[r2SCAN meta-GGA] Ni₃P (Pm-3m, #221): formation energy from the elements = -0.2 eV atom⁻¹; vs experiment: Ni3P (I-4): formation enthalpy -200.2 kJ/mol (298 K, relative to white phosphorus)
[r2SCAN meta-GGA] ZrNiIr (Imma): calculated electronic band gap = 0.0 eV
[r2SCAN meta-GGA] Fe₅GaGe₂ (P2/c, #13): volume = 13 Å³/atom
[a learned potential, at 300 K with vibrations, on a structure that the potential relaxed and DFT didn't] NaGaSi2O6 (C2/c): volume at 300 K from a machine-learned potential including vibrational effects = 10.44 Å³/atom; vs experiment: volume 10.43 Å³/atom (295 K, diffraction)
[an optimally tuned hybrid (PBE-based)] MgCdSi2P4 (I-4): tuned short-range Hartree–Fock exchange fraction = 24.4 %, quadratic spread of the Wannier function used to tune the functional = 2.79 Å²
[HSE06 hybrid DFT] chalcopyrite ZnSiAs2 (I-42d): calculated electronic band gap = 1.8 eV; vs experiment: band gap 1.7 eV
[r2SCAN meta-GGA] WCoB (Pnma, #62), (001)-oriented surface, no spin: surface energy per unit area = 3.8 J/m^2
[r2SCAN meta-GGA] ErCoB (Pnma, #62) (remark: 4f moments left out): magnetic moment per atom = 0.0 μB per atom
[r2SCAN meta-GGA] Pd₂PtCu (Cmmm, #65): magnetic moment per atom = 0.0 μB per atom
[r2SCAN meta-GGA] Li₂RhGa (F-43m, #216): theoretical density = 5.91 g cm⁻³, energy above the convex hull of competing phases = -45 meV atom⁻¹, cohesive energy = 3.35 eV atom⁻¹, Fermi-level density of states = 0.31 per eV per atom
[r2SCAN meta-GGA] Sr₂CuNiN₂ (P2₁/m, #11): maximum atomic magnetic moment μ_max = 0.52 μB, magnetization = 0.00 T, energy advantage of parallel spin alignment over the best alternative arrangement = -31 meV per magnetic atom
[r2SCAN meta-GGA] CrO₂ (Pnma, #62): volume = 10 Å³/atom; vs experiment: CrO2 (P42/mnm): volume 9.50 Å³/atom (diffraction)